Calculations on orthorhombic GdMnO₃ with r2SCAN yield an atomic volume of 11.6 Å³/atom. Experiment gives GdMnO3 (Pnma) a volume of 11.59 Å³/atom (diffraction).
Calculations on cubic Laves phase NbCr₂ with vdW-DF2 yield an atomic volume of 14.7 Å³/atom. When it is measured, the volume is 14.13 Å³/atom (diffraction).
With SCAN, we obtain for Ba2B6O9(OH)4 in P21 an atomic volume of 9.9 Å³/atom. Experimentally, it has a volume of 9.86 Å³/atom (296 K, diffraction).
Calculations on Eu₃Sb₄S₉ in Pnma with PBEsol yield an atomic volume of 23.1 Å³/atom. When Eu3Sb4S9 (Pnma) is measured, the volume is 24.77 Å³/atom (diffraction).
Calculations on CaMgSi in Pnma with BEEF-vdW yield an atomic volume of 23.0 Å³/atom. Experiment gives it a volume of 22.68 Å³/atom (100 K, diffraction).
Calculations on calcite-type MnCO₃ with HSEsol yield an atomic volume of 10.0 Å³/atom. In experiments on it, the volume is 10.29 Å³/atom (295 K, diffraction).
Calculations on Y₅Sn₃ in P6₃/mcm with PBE0 yield an atomic volume of 28.4 Å³/atom. Experiment gives it a volume of 28.03 Å³/atom (diffraction).
With r2SCAN, we obtain for cubic Laves phase LaRh₂ an atomic volume of 18.7 Å³/atom. Experiment gives LaRh2 (Fd-3m) a volume of 18.49 Å³/atom (diffraction).
Calculations on monoclinic GeP with vdW-DF2 yield an atomic volume of 24.6 Å³/atom. Experiment gives it a volume of 20.75 Å³/atom (90 K, diffraction).
With HSE06+D3, we obtain for B2 ScAg an atomic volume of 19.0 Å³/atom. Measurements on it find a volume of 19.86 Å³/atom (diffraction).
Calculations on InI in Cmcm with rev-vdW-DF2 yield an atomic volume of 37.0 Å³/atom. Measurements on it find a volume of 37.20 Å³/atom (diffraction).
With MS2, we obtain for Ta₅Ge₃ in I4/mcm an atomic volume of 16.2 Å³/atom.
Calculations on GaBr3 in P21/c with optB86b-vdW yield an atomic volume of 31.9 Å³/atom. In the lab, it shows a volume of 32.76 Å³/atom (diffraction).
Calculations on hexagonal YAlO₃ in P6₃/mmc with PBEsol yield an atomic volume of 11.7 Å³/atom. When it is measured, the volume is 12.34 Å³/atom (diffraction).
With r2SCAN+rVV10, we obtain for NaH₃Se₂O₆ in P2₁/c an atomic volume of 11.4 Å³/atom.
Calculations on TiAu₂ in I4/mmm with r2SCANh yield an atomic volume of 16.8 Å³/atom. Measurements on it find a volume of 16.74 Å³/atom (diffraction).